crystal, symmetry, system, functional, remark, calculated band gap [eV], experiment
ScTeS2, "P2_1/m, monoclinic", -, rev-vdW-DF2, -, 0.00, -
Al3PtY3Ge2 (10-10) surface, "P-62m, hexagonal", 12.0 Å film, HSE, -, 0.00, -
Al4Pt4Ba (100) surface, "I4/m, tetragonal", 8.7 Å film, r2SCAN+SOC, -, 0.00, -
Ti3Te4, C2/m, "(110) surface, 7.1 Å film", HSE, -, 0.31, -
Cr3V5, -, "slab cut parallel to the (110) plane, about 8 Å thick, with Fe for the outermost Cr", GGA-PBEsol, -, 0.00, -
TiMgO3 (100) surface, "P-1, triclinic", 10.0 Å film, sX-LDA, -, 5.15, bulk TiMgO3 (R-3): band gap = 3.7 eV (298 K)
Fe5Si, P-3m1, "(11-20) surface, 3.9 Å film", HSE, -, 0.00, -
Ba2SiO4, P21/m, -, HLE16, -, 6.06, -
TaTi2P, "Cmcm, orthorhombic", -, HSE, -, 0.00, -
NbRb2O3F, -, "slab cut parallel to the (100) plane, about 10 Å thick, with Na for the outermost Rb", HSE, -, 2.40, -
Rb2HOBr, P21/m, -, HISS, -, 5.64, -
ZrFe2SrO6 (110) surface, "Pmn2_1, orthorhombic", 8.8 Å film, HSE, "not the ground state; doubtful: the cells may be in different spin or electronic states, so their differences needn't come from the stated change", 1.71, -
Zn2CdO3, "I-4m2, tetragonal", -, HSE, -, 1.70, -
In2B2As3Sb, Cm, "(010) surface, 7.4 Å film", HSEsol, -, 0.77, -
In2Ba2O5 (001) surface, "C2/m, monoclinic", 17.8 Å film, optB86b-vdW, -, 1.06, "In2Ba2O5 (Ima2): optical gap = 2.94 eV (at an unstated temperature, by diffuse reflectance spectroscopy, on a polycrystal)"
Y2IrNi, Amm2, "(110) surface, 8.4 Å film", HSE12, -, 0.00, -